Crystal; Symmetry; Case; experimental value; Functional; Remark; Result
Nb2VCN2; P3m1, trigonal; S_C (6-fold site), 1-in-8 replacement; -; PET-MAD-S 1.6 (machine-learned potential); -; energy of substitution 1.66 eV
RuInO4; -; thin (001)-oriented layer, ≈8-Å-thick layer with the outermost O substituted by S, indices in the ordered crystal's lattice basis; -; r2SCAN meta-GGA; -; vacuum work function 5.96 eV
huanzalaite (MgWO4); -; As_W, 1-in-8 replacement; -; SOGGA11; -; "M_tot per cell 1 Bohr magnetons; maximum local spin moment 0.337 Bohr magnetons"
Cu2CdGeS4; I-42m, tetragonal; (100) surface plane, film thickness 13.6 Å; bulk Cu2CdGeS4 (orthorhombic wurtzite-like, Pmn21): band gap 2.05 eV (quoted from earlier experiment); r2SCAN meta-GGA; -; calculated band-gap energy 0.91 eV
PtTe5; Cmmm; (100) surface, 8.2 Å film; -; MS-B86bl; -; vacuum work function 4.62 eV
FeAl; Pm-3m; Nb substituting for Fe, 1 in 16; -; rMS-RPBEl; doubtful; "DOS within ~0.4 eV of EF 0.488 states/eV per atom; spin polarization P close to the Fermi level -20.03 %; M_tot per cell 17.97 Bohr magnetons; maximum local spin moment 2.168 Bohr magnetons"
Mg2CdHgSe4; P1; -; -; DFT (PBEsol); -; "calculated largest spacing between adjacent energy levels near the Fermi level 0.908 eV; calculated E_gap (HOMO-LUMO) 0.908 eV"
Rh3Si; I4/mcm, tetragonal; (101) surface plane, film thickness 10.8 Å; -; MACE-MPA-0 (machine-learned potential); -; surface formation energy 1.99 J m-2
NiCuZnAl; P4mm, tetragonal; (110) surface plane, film thickness 4.1 Å; -; r2SCAN meta-GGA; -; DOS within ~0.2 eV of EF 0.580 states/eV per atom
Bi2Se2Te; R3m, rhombohedral; ultrathin sheet, thickness 1 layer; -; PET-OMat-S+D3(BJ) (machine-learned potential); -; cleavage energy 0.38 J m-2
KC; I41/acd, tetragonal; Si_C, 1-in-16 replacement; -; HSE06 hybrid DFT; -; "calculated largest spacing between adjacent energy levels near the Fermi level 3.244 eV; calculated E_gap (HOMO-LUMO) 3.244 eV"
Hf2TiNi4Si4; Immm, orthorhombic; -; -; DFT (PBEsol); -; DOS within ~0.4 eV of EF 0.426 states/eV per atom
fluorite-type PtSn2; -; Pb_Sn, 1-in-16 replacement; -; r2SCAN meta-GGA; -; "cell length a 6.501 Å; mean dopant–neighbour distance over the 4 closest atoms 2.903 Å; relative variation of the volume per atom 0.795 %"
TiRhCoZn; F-43m, cubic; (110) surface plane, film thickness 10.4 Å; -; OFR2; -; vacuum work function 4.50 eV
LaRhNiSi2; I-4m2; Al substituting for Ni, 1 in 5; -; r2SCAN meta-GGA; -; energy of substitution 0.15 eV
InSbSeTe2; -; ultrathin sheet; -; HSEsol; -; "calculated largest spacing between adjacent energy levels near the Fermi level 0.987 eV; calculated E_gap (HOMO-LUMO) 0.987 eV"